Formula & Space group & Case & Theory & Remark & net spin moment [Bohr magnetons per atom] & measured \\
\hline
tetragonal MnCo$_{2}$ & I4/mcm, #140 & - & vdW-DF-C09 & - & 0.8 & - \\
orthorhombic Cu$_{3}$Ni$_{2}$Co & Pmmm, #47 & - & PBE & - & 0.5 & - \\
orthorhombic Cr$_{3}$Mo$_{3}$C$_{4}$ & Amm2, #38 & - & PBE & - & 0.0 & - \\
Sr2NiGe2O7 & P21212 & - & PBE+U & - & 0.2 & - \\
tetragonal CuCoLa$_{2}$Sb$_{4}$ & P-4m2, #115 & - & r2SCAN+rVV10 & - & 0.2 & - \\
cubic SnCoRu$_{2}$ & Fm-3m, #225 & - & PBE & doubtful: the run may have ended in a false, metastable or unconverged electronic or spin state & 0.0 & - \\
rutile nickel difluoride & P4$_{2}$/mnm, #136 & +1.6% biaxial strain in the (001) plane, other dimensions held & HSE06 & - & 0.0 & - \\
tetragonal GaCo$_{3}$Fe$_{2}$ & P4/mmm, #123 & +3% biaxial strain in the (100) plane & PBEsol & - & 1.6 & - \\
cubic Rh$_{3}$O$_{4}$ & Fd-3m, #227 & - & r²SCAN & - & 0.0 & - \\
cubic AlEr$_{3}$N & Pm-3m, #221 & - & MS2 & - & 1.7 & - \\
Ti4CrC5 & R-3m & - & LDA & - & 0.0 & - \\
tetragonal NiMnF$_{4}$ & P4/nbm, #125 & - & optB86b-vdW & - & 0.5 & - \\
Mo4FeCoB4 & P4/m & - & LDA & - & 0.2 & - \\
VTeSe & - & two-dimensional (2D) nanosheet & LDA & - & 0.3 & - \\
rhombohedral SnTiCu$_{2}$O$_{6}$ & R3, #146 & - & PBEsol & - & 0.2 & - \\
Cs6Cr2O5 & Cm & -0.5% uniaxial strain along [100] & PBE & - & 0.3 & - \\
rhombohedral Mn$_{2}$BiScO$_{6}$ & R3, #146 & - & r²SCAN & - & 0.8 & - \\
monoclinic chromium diiodide (CrI$_{2}$) & P2$_{1}$, #4 & - & TPSS & - & 0.0 & - \\
Rb5Fe2NiO6 & I-42d & - & PBE+U & - & 0.4 & - \\
rhombohedral Sn$_{2}$Cu$_{3}$Co$_{3}$ & R-3m, #166 & - & LDA & - & 0.3 & - \\
trigonal NiMgO$_{2}$ & P3m1, #156 & - & PBEsol+U & - & 0.5 & - \\
L12 Pt$_{3}$V & - & -1.5% biaxial strain in the (111) plane, other dimensions held & WC & - & 0.3 & unstrained Pt3V (Pm-3m): saturation moment per atom = 0.025 μB (4.2 K, high-field magnetization to 150 kOe) \\
NiMn & Amm2 & at 10 GPa & PBE & - & 0.0 & - \\
MnNiTi2O6 & R3 & - & PBE & - & 0.3 & - \\